Simulation summary

Task: estimate the optB86b-vdW result for chalcopyrite MgGeAs<sub>2</sub> (remark: doubtful: it includes the strain energy of another functional's geometry).
Answer: ΔE<sub>f</sub> -0.25 eV per atom

Task: estimate the PBEsol+SOC result for YMnSb<sub>2</sub> (#129).
Answer: DOS near E<sub>F</sub> (about ±0.2 eV) 0.864 states/eV per atom, maximum local spin moment 3.121 Bohr magnetons and largest orbital moment magnitude on any atom 0.054 Bohr magnetons

Task: estimate the rev-vdW-DF2 result for ordered CrSeCl<sub>0.5</sub>I<sub>0.5</sub> (#25) (biaxial ε<sub>∥</sub> = +2%, (001) plane).
Answer: mean atomic volume 24.6 Å³/atom

Task: estimate the HSE06 hybrid DFT result for Sc6Ru3Au2 (Immm).
Answer: DOS near E<sub>F</sub> (about ±0.4 eV) 0.391 states/eV per atom

Q: What does MACE-MPA-0 (machine-learned potential) give for Zr2VAu (P4/mmm)?
A: The ΔE<sub>f</sub> is -0.22 eV per atom.

Q: What does DFT (PBEsol) give for ordered PbZnSe<sub>0.5</sub>Te<sub>1.5</sub> (#25)?
A: The mean atomic volume is 26.6 Å³/atom.

Task: estimate the r2SCAN meta-GGA result for Co (Fm-3m) (-3% uniaxial strain along [001], other dimensions held).
Answer: DOS near E<sub>F</sub> (about ±0.2 eV) 0.732 states/eV per atom, Fermi-surface average of v<sub>F</sub> 5.173 10⁵ m/s, spin polarization ratio near the Fermi energy -68.53 % and maximum local spin moment 1.959 Bohr magnetons
Experiment gives Co (cubic close-packed (fcc), nanocrystalline, Fm-3m) an ordered moment of 1.8 μB (film, 21.6 nm, for Co, 300 K, SQUID magnetometry).

Task: estimate the DFT-LDA result for NbMo<sub>2</sub>Te<sub>6</sub> (#12) (remark: doubtful).
Answer: DOS near E<sub>F</sub> (about ±0.2 eV) 0.373 states/eV per atom